Computed values

When Sb₄Se₃SI₄ (space group No. 6) is calculated with HSE06@PBE, the calculated band gap is 1.92 eV.
We ran HSE06@PBE on the (110) face of HfSnO₄ (space group No. 12) (11.3 Å thick layer) and found that its calculated band gap is 4.09 eV.
When orthorhombic SrSnO3 (space group Pnma) is calculated with PBEsol+D3(BJ), the calculated band gap is 1.71 eV. As measured, SrSnO3 (Pnma) has a band gap of 3.93 eV.
When Hf₃SnGe₂Si₂O₁₆ (space group No. 1) is calculated with HSE06@PBE, the calculated band gap is 5.45 eV.
We ran DFT-LDA on the (10-10) face of Hf₂TiC₃ (space group No. 164) (5.5 Å thick layer) and found that its calculated band gap is 0.00 eV.
We ran DFT-LDA on CrPS4 (space group C2/m) and found that its calculated band gap is 0.39 eV. Experimentally, it has an optical gap of 1.4 eV (optical absorption edge).
We ran r2SCAN+D3(BJ) on the (11-20) face of MgSnN₂ (magnesium tin nitride) (space group No. 160) (6.8 Å thick layer) and found that its calculated band gap is 0.64 eV. In experiments on bulk MgSnN2 (alloy, Fm-3m), the band gap is 2.3 eV.
We ran HSE on zinc-blende boron phosphide (space group No. 216) and found that its calculated band gap is 2.13 eV. Measurements on BP (F-43m) find a band gap of 2.0 eV (zinc blende).
When the (100) face of HfO₂ (hafnium dioxide) (space group No. 137) (5.4 Å thick layer) is calculated with HSE06@PBE, the calculated band gap is 4.30 eV. Experimentally, bulk HfO2 (monoclinic, P21/c) has a band gap of 6.0 eV (approximate).
When the (11-20) surface of MgCdSe2 (space group P3m1) (6.5 Å film) is calculated with HSE06@PBE, the calculated band gap is 2.97 eV.
When the (100) face of argutite (germanium oxide) (4.4 Å thick layer) is calculated with DFT-LDA, the calculated band gap is 2.47 eV. Measurements on bulk GeO2 (rutile, P42/mnm) find a band gap of 4.68 eV.
We ran DFT-LDA on the (001) face of SnF₂ (tin(II) fluoride) (space group No. 92) (6.3 Å thick layer) and found that its calculated band gap is 2.68 eV.
When the (11-20) face of Sm-type metallic lithium (4.6 Å thick layer) is calculated with vdW-DF-cx, the calculated band gap is 0.00 eV. Experimentally, bulk Li (R-3m) has a band gap of 0 eV (a metal, no gap).
We ran GGA-PBEsol on zircon-type yttrium arsenate (space group No. 141) and found that its calculated band gap is 3.79 eV.
When a (111)-oriented film of AuCu₃ (roughly 11 angstroms thick) is calculated with PBE+D3, the calculated band gap is 0.00 eV.
We ran rSCAN on the (100) face of ZrTiGe₂Si₂ (space group No. 5) (4.4 Å thick layer) and found that its calculated band gap is 0.00 eV.
We ran GGA-PBE on the (11-20) face of KTiS₂ (space group No. 166) (7.3 Å thick layer) and found that its calculated band gap is 0.00 eV.
When the (11-20) surface of Al2CS (space group R3m) (3.5 Å film) is calculated with HSE06@PBE, the calculated band gap is 2.71 eV.
We ran PBE0 on KNaAg₄S₃ (space group No. 8) and found that its calculated band gap is 1.40 eV.
We ran PBE0@PBE on an isolated sheet of Sb₈Te₇S₅ and found that its calculated band gap is 1.90 eV.
We ran DFT-LDA on PdTeSe (space group C2/m) and found that its calculated band gap is 0.00 eV.
When the (10-10) face of AuCuSn₂ (space group No. 164) (3.7 Å thick layer) is calculated with GGA-PBE, the calculated band gap is 0.00 eV.
When SnGe₃ (space group No. 156) is calculated with HSE, the calculated band gap is 0.00 eV.
When the (100) surface of Au5Ag (space group C2/m) (21.5 Å film) is calculated with GGA-PBE, the calculated band gap is 0.00 eV.
When the (11-20) face of rhombohedral germanium monotelluride (12.7 Å thick layer) is calculated with HSE06@PBE, the calculated band gap is 1.11 eV. Experiment gives bulk GeTe (R3m) an optical gap of 0.5 eV.
When Al₂SeS (space group No. 186) is calculated with PBE+D3(BJ), the calculated band gap is 1.22 eV.
We ran HSE on Cs₂InBiBrCl₅ (space group No. 107) and found that its calculated band gap is 1.90 eV.
When a (110) film of BaMg2N2 (about 11 Å thick (on the ordered crystal's own axes), with Sr for the outermost Ba) is calculated with HSE, the calculated band gap is 0.46 eV.
We ran PW91 on an isolated sheet of WSTe (space group No. 164) (1L) and found that its calculated band gap is 1.27 eV.
When IrRhAl₂ (space group No. 123) is calculated with r²SCAN, the calculated band gap is 0.00 eV.
When the (10-10) face of Cu₂InAlO₄ (space group No. 164) (13.3 Å thick layer) is calculated with HSEsol, the calculated band gap is 1.61 eV.
We ran HSE06@PBE on a (010) film of BaSnS2 (about 12 Å thick) and found that its calculated band gap is 2.43 eV.